Calculated properties

[LDA] La2ScFeO6 [P4/mmm]: E_f = -3.24 eV/atom
[r2SCAN] Rh2 Sn1 V1 [I4/mmm], +0.5% biaxial strain in the (001) plane: a-axis length = 4.131 angstrom, cell length c = 7.177 angstrom, crystallographic density D_x = 10.18 g/cm3, mean NN distance = 2.736 angstrom, shortest Sn nearest-neighbour distance = 2.736 angstrom, distance from tin to the furthest atom in its first coordination sphere = 2.921 angstrom; vs experiment: unstrained Rh2 Sn1 V1 (I4/mmm): a = 4.062, c = 7.291 Å (diffraction)
[PBE] InAlP2 [P3m1]: compression modulus = 70 GPa
[PBEsol+D3(BJ)-ATM] Ag1 Li1 Nb1 Zr1 [Pmm2]: volume per atom = 16.8 Å³/atom
[HSE06] Li1 N1 Zn1 [P42/mmc]: calculated energy gap = 1.03 eV; vs experiment: Li1 N1 Zn1 (F-43m): band gap = 1.98 eV (photoacoustic spectroscopy)
[LDA] Al5 Nb1 [P-3m1]: volume per atom = 16.2 Å³/atom
[HSEsol] O7 Sc1 Ta1 Y2 [Cmmm]: calculated energy gap = 4.59 eV
[PET-OMat-S (machine-learned potential)] Cd4HgS5 [I-4m2], +1.5% shear strain between [100] and [001]: elastic strain energy = 0.482 meV/atom, stress in shear = 0.391 GPa
[PET-MAD-S 1.6 (machine-learned potential)] ordered Ta0.2Nb0.8N [Amm2]: volume per atom = 10.9 Å³/atom
[vdW-DF] ordered Si1.5Ge0.5C [I-4m2], +1.6% uniaxial strain along [110]: mean density of states in a window of roughly ±0.2 eV centred on E_F = 0.198 states/eV per atom
[PBEsol] O6 Ru1 Sr2 Zr1 [I4/m], +1.6% uniaxial strain along [001]: volume per atom = 12.9 Å³/atom
[PBE] B2 C4 Cr23 [Imm2]: E_f = -0.10 eV/atom